Computed values

Calculations on NbSi8Ti3 [Cm] with vdW-DF (remark: doubtful: it includes the strain energy of another functional's geometry) yield a formation energy per atom of -0.3 eV per atom. With r²SCAN+SOC, we obtain for AuPtSrZn [R3m] (on the lattice of SrPtCuZn) (remark: doubtful) an average vF of 6.798 10⁵ m/s. With RPA@r²SCAN, we obtain for B2CS [I-42d] a formation energy per atom of -0.3 eV per atom. Calculations on HfS4Ti [P-3m1] (+1.2% biaxial strain in the (0001) plane) with r²SCAN+D3(BJ) yield a cell parameter a of 3.565 Å, a lattice parameter c of 11.47 Å, a ρ of 4.662 g/cm3, a mean NN distance of 2.489 Å, a minimum first-shell distance around Hf of 2.522 Å and a longest Hf–X distance (X = first-shell neighbor) of 2.522 Å. Calculations on SrCaSb [I4/mmm] (at 4 GPa) with r²SCANh (remark: doubtful) yield a computed band gap Eg of 0.5 eV. Calculations on AlPdY4Zn2 [R-3m] with DFT (r2SCAN) yield a cell parameter a of 5.036 Å, a lattice parameter c of 24.60 Å, a ρ of 5.715 g/cm3 and a mean NN distance of 3.029 Å. When CuO (C2/c) is measured, the volume is 10.13 Å³/atom (diffraction). Calculations on CuO [P4_2/mmc] with MACE-MPA-0 (machine-learned potential) yield a mean atomic volume of 11 Å³ per atom. Calculations on GeSi7 [P3m1] (-1.5% biaxial strain in the (10-10) plane) with DFT (r2SCAN) yield a computed band gap Eg of 0.3 eV. With DFT (PBEsol), we obtain for Al8Pd3Pt [Pm-3m] a K0 of 125 GPa. Calculations on AgO4PSr [Cmcm] with WC yield a harmonic mean of the directional hole effective masses of 1.427 m_e. With GFN1-xTB (tight binding), we obtain for Al3AuP4 [P3m1] a K0 of 74 GPa. Calculations on MgNaAgSnS4 [I-4] with r²SCAN+D3(BJ) yield a formation energy per atom of -1.0 eV per atom. Calculations on NbMo4Pt2Al [P-4m2] (on the lattice of NbMo4Pt2Cu) with HISS yield a computed band gap Eg of 0.0 eV. With DFT-LDA, we obtain for NiAs-type SeTi (-2% biaxial strain in the (11-20) plane) a N(E) within ~0.2 eV of EF of 0.689 states/eV per atom, a total energy per atom referenced to zero strain of 10.18 meV atom⁻¹ and a mean biaxial stress (tension positive) of -5.161 GPa. Calculations on Cd3Hg2MgS6 [P3m1] (+1.6% uniaxial strain along [11-20], other dimensions held) with GLLB-SC yield a computed direct band gap of 1.246 eV. Calculations on BBaKO3 [C2/m] with DFT (PBEsol) (remark: without LO-TO splitting) yield a highest phonon wavenumber at q = 0 (without LO–TO splitting) of 1233 cm^-1. Calculations on Al4CuRh2 [P4/mmm] with hybrid DFT (HSE06) (remark: doubtful) yield a N(E) within ~0.2 eV of EF of 0.344 states/eV per atom. With r²SCAN+SOC, we obtain for Al2GaIr3Rh3Sc3 [Imm2] a mean atomic volume of 15 Å³ per atom. With DFT (r2SCAN), we obtain for NaCl-type OSr (+2.4% biaxial strain in the (110) plane, other dimensions held) a mean NN distance of 2.616 Å, a minimum first-shell distance around O of 2.616 Å and a longest O–X distance (X = first-shell neighbor) of 2.647 Å. With DFT (r2SCAN), we obtain for Cd4SSe5Zn2 [P3m1] an effective mass of electrons of 0.12 m_e. Calculations on CaH4KRb [I4mm] (+1.8% shear strain between [001] and [100]) with DFT (r2SCAN) yield a lowest zone-centre optic mode frequency (negative when imaginary) of 67.08 cm^-1, an average high-frequency dielectric constant of 2.761 and a n_avg (long-wavelength limit, mean over directions) of 1.662. Calculations on CN2Ta3 [Cm] with DFT (r2SCAN) yield a N(E) within ~0.2 eV of EF of 0.456 states/eV per atom, a direction-averaged ωp of 4.028 eV and a bulk resistivity × MFP, directional mean of 12.89 10⁻¹⁶ Ω m². Calculations on CaS4SeZn4 [R3m] with hybrid DFT (HSE06) yield a computed band gap Eg of 2.6 eV. Calculations on Pb2SSe2Te [P3m1] with r²SCAN+rVV10 yield a mean atomic volume of 31 Å³ per atom. As measured, BiO4Sb (C2/c) has a highest zone-centre phonon of 783 cm⁻¹ (powder, Raman). With DFT (PBEsol), we obtain for kyawthuite (BiO4Sb) (remark: without LO-TO splitting) a highest phonon wavenumber at q = 0 (without LO–TO splitting) of 653 cm^-1. With DFT (r2SCAN), we obtain for O11Sb2Ti4 [C2/m] a harmonic mean of the directional hole effective masses of 2.435 m_e and a highest zone-center phonon frequency of the computed cell of 924.7 cm^-1. With PET-MAD-S 1.6+D3(BJ) (machine-learned potential), we obtain for cubic F6MgZr a formation energy per atom of -4.0 eV per atom. With DFT (PBEsol), we obtain for Ag3SSe3Ta [R3m] a mean atomic volume of 28 Å³ per atom. With GW (G0W0@HSE06), we obtain for BiGaMg2O6 [R3] (-4.5% biaxial strain in the (10-10) plane, other dimensions held) a computed direct band gap of 4.207 eV. With DFT (r2SCAN), we obtain for CdMgS4Zn2 [Amm2] an effective mass of electrons of 0.20 m_e. With DFT (PBEsol), we obtain for Ba2Sr2As2O [I4/mmm] a harmonic mean of the directional hole effective masses of 0.227 m_e, a Hill shear modulus of 29.87 GPa, a Young's modulus E in the Hill approximation of 74.16 GPa, a stiffness matrix element C11 of 101.4 GPa and a stiffness matrix element C12 of 24.59 GPa. Calculations on CrIr3 [Pm-3m] with DFT (PBEsol) yield a magnetic moment of 0.3 μ_B/atom.